First-principles data

Formula & Space group & System & Functional & Calculated minimum direct band gap [eV] & measured \\
\hline
magnesium gallium selenide (MgGa₂Se₄) & P4̄2m & - & hybrid DFT (HSE06) & 2.237 & MgGa2Se4 (defect chalcopyrite-like, tetragonal, I-4): band gap 2.96 eV (powder, 300 K, UV-Vis-NIR diffuse reflectance) \\
LuBrI₂ & P2₁/m & +0.75% biaxial strain in the (010) plane & r2SCAN0 & 4.486 & - \\
NaLi₂BiBr₆ & R3̄ & +2.25% biaxial strain in the (0001) plane, other dimensions held & hybrid DFT (HSE06) & 4.263 & - \\
Mo₂WSe₆ & Cm & at 1.5 GPa & M06-SX & 1.784 & - \\